First-principles data

compound & space group & experimental value & method & calculated band gap E$_{g}$ [eV] \\
\hline
CsTi2(PO4)3 & R-3c & - & DFT-HSE06 & 4.53 \\
BiMgSbO$_{6}$ & P4$_{2}$nm, tetragonal & - & DFT-HSE06 & 1.83 \\
Cu2CdGeTe2S2 & C2 & - & DFT-HSE06 & 1.04 \\
Al$_{2}$SnS$_{4}$ & Pnna, orthorhombic & - & DFT-HSE06 & 2.41 \\
BaCuGe & P6$_{3}$/mmc, hexagonal & - & DFT-PBEsol & 0.00 \\
InGaSbAs & P3m1, trigonal & - & DFT-HSE06 & 0.45 \\
RaBaCuScO$_{3}$Te & P4mm, tetragonal & - & DFT-HSE06 & 2.09 \\
HfGe8Si3Se24 & P1 & - & DFT-HSE06 & 2.14 \\
InCl & Cmcm, orthorhombic & - & DFT-HSE06 & 1.52 \\
TlAg$_{16}$Ga$_{7}$B$_{8}$O$_{32}$ & I$\bar{4}$, tetragonal & - & r2SCANh & 1.24 \\
Sr3Hf2O7 & Cmc21 & - & DFT-HSE06 & 5.84 \\
ThCuPO & P4/nmm, tetragonal & - & DFT-HSE06 & 0.00 \\
Cu$_{2}$SiSe$_{3}$ & Cc, monoclinic & - & HSEsol & 1.52 \\
MgO & P6$_{3}$/mmc, hexagonal & MgO (Fm-3m): band gap = 7.8 eV (direct) & DFT-HSE06 & 5.92 \\
ordered Ba₀.₅Ca₀.₅O & R-3m & - & TASK & 3.92 \\
Mg$_{2}$CdZn$_{2}$Te$_{5}$ & I$\bar{4}$m2, tetragonal & - & DD-r2SCANH with spin-orbit coupling & 2.49 \\
defect chalcopyrite CdGa2S4 & I-4 & band gap = 3.44 eV & GW (G₀W₀@r2SCAN) & 3.78 \\
InSb$_{31}$O$_{48}$ & P1, triclinic & - & r2SCANh & 3.04 \\
SnGeTe$_{2}$ & Pmn2$_{1}$, orthorhombic & - & DFT-HSE06 & 0.22 \\
ZnZr(BO$_{3}$)$_{2}$ & R$\bar{3}$, rhombohedral & - & DFT-HSE06 & 5.96 \\
Mg7MnScGa8Al7O32 & P1 & - & DFT-HSE06 & 3.57 \\
Li$_{2}$MgHf$_{2}$N$_{4}$ & Pm, monoclinic & - & DFT-HSE06 & 2.96 \\
Ag$_{24}$PoS$_{7}$Br$_{8}$ & P$\bar{1}$, triclinic & - & r2SCANh & 1.05 \\
AgAu3Sc4O8 & Pmma & - & DFT-HSE06 & 3.11 \\